B₆NSb₅ [P3m1] | DFT (LDA) | volume: 15.9 Å³/atom
MoSi2-type CuHf₂ [I4/mmm], +2.4% uniaxial strain along [001] | PET-MAD-S 1.6 (machine-learned potential) | volume: 18.5 Å³/atom [measured: unstrained CuHf2 (I4/mmm): volume = 18.64 Å³/atom (diffraction)]
FNa₂Te₂Y [Cmmm] | DFT-PBEsol | hole mass (harmonic mean over directions): 0.642 m_e
AuC₂MnO₆ [R3̄], at 10 GPa | MACE-MPA-0 (machine-learned potential) | volume: 10.6 Å³/atom
Al₂AsSb [Pmm2] | DFT-PBEsol | theoretical band gap: 0.87 eV
MoS₂ (molybdenum disulfide), 2D sheet | HSE06@PBE | theoretical smallest direct gap: 2.390 eV
WMoS2Se2 [P3m1], at 1 GPa | GFN1-xTB (tight binding) | electron effective mass: 1.18 m_e
HfZrO₄ (HZO) [P4̄m2] | r²SCAN+SOC | lowest optical phonon at the zone centre (negative if imaginary): 75.81 cm⁻¹
B₂Ga₃N₅ [I4̄m2], +4.5% shear strain between [001] and [110] | DFT-r2SCAN | hole mass (harmonic mean over directions): 0.517 m_e | energy relative to the unstrained cell: 10.62 meV/atom | shear stress: 8.404 GPa
SiSn [Fmmm], -3.6% biaxial strain in the (010) plane, other dimensions held | GFN1-xTB (tight binding) (remark: doubtful: it relaxed to a cell whose proportions differ from the given one's by over 8%) | lowest optical phonon at the zone centre (negative if imaginary): -70.93 cm⁻¹
AlS₂Si₂V [P4mm] | DFT-PBE | density: 3.682 g/cm³ | mean distance to the nearest neighbour: 2.479 Å | lattice constant a: 3.410 Å | lattice constant c: 7.687 Å | mean distance from the Al site to its 9 nearest neighbours: 2.698 Å
marcasite-type OsP2 [Pnnm], +1.6% uniaxial strain along [010] | DFT-r2SCAN (remark: doubtful) | static dielectric constant: 27.4
bridgmanite (magnesium metasilicate) [Pnma] | DFT-PBE (remark: doubtful: it includes the strain energy of another functional's geometry) | energy relative to the C2/m structure: -28.39 meV/atom
WMo4C5 [Amm2], +0.8% biaxial strain in the (001) plane | MACE-MPA-0 (machine-learned potential) | energy relative to the unstrained cell: 3.039 meV/atom | mean in-plane stress, positive in tension: 5.870 GPa
Cu2ZnTiS4 [I-42m] | DFT-PBE (remark: doubtful: it includes the strain energy of another functional's geometry) | formation energy: -0.74 eV/atom
rutile TiO2 [P42/mnm], +1.2% biaxial strain in the (100) plane | GFN1-xTB (tight binding) | theoretical smallest direct gap: 1.441 eV [measured: unstrained TiO2 (rutile, P42/mnm): smallest direct gap = 3.2 eV]